BeTaB [P6̄m2] / PBEsol with the coupling to phonons / electronic heat capacity coefficient γ_el 0.39 mJ/(mol K²)
ZrSiI [P4/nmm] / r2SCAN+rVV10 / mass density 5.73 g/cm³ / energy relative to competing phases 191 meV per atom / cohesive energy 4.85 eV atom⁻¹ / density of states at the Fermi level 0.35 per eV per atom
AlSr₂AsO₆ [Fm3̄m] / HSE06 / volume per atom 11 Å3/atom
AuRbC₄ [Pmma] / r2SCAN+rVV10 / volume per atom 18 Å3/atom
NbPbS₂ [P6₃/mmc] / PBEsol / phonon-limited resistivity along the most conductive direction at 300 K 12.59 μΩ cm / ρ_max/ρ_min over crystal directions 3.38 / phonon-limited electrical resistivity at 77 K from the Ziman formula 2.86 μΩ cm / phonon-limited TCR at 300 K 0.37 % per K / electron momentum relaxation time at 300 K (Drude model) 16.1 fs / PBEsol plasma energy 4.29 eV
BeP2N4 [Fd-3m] / r2SCAN, of the electrons alone, at long wavelengths / refractive index 2.240 / double refraction 0.000
Na3PS4 [I-43m] / r2SCAN / computed minimum direct energy gap 2.69 eV; vs lab value: Na3PS4 (P-421c): band gap = 4.05 eV (powder, UV-vis diffuse reflectance)
LiPt2Ag2 [R-3m] / r2SCAN / mass density 13.30 g/cm³ / energy relative to competing phases 49 meV per atom / cohesive energy 4.00 eV atom⁻¹ / density of states at the Fermi level 0.32 per eV per atom
Rb2PbSnO3 [R3m] / r2SCAN / volume per atom 24 Å3/atom
AcCsSe₂ [R3̄m] / r2SCAN+rVV10 / magnetic moment 0.0 μB/atom
FeLiP [P4/nmm] / time-dependent LDA / main peak position of the TDDFT energy-loss function 19.2 eV
Li2CuP [Cmcm] / r2SCAN+rVV10 / mass density 3.12 g/cm³ / energy relative to competing phases 45 meV per atom / cohesive energy 3.31 eV atom⁻¹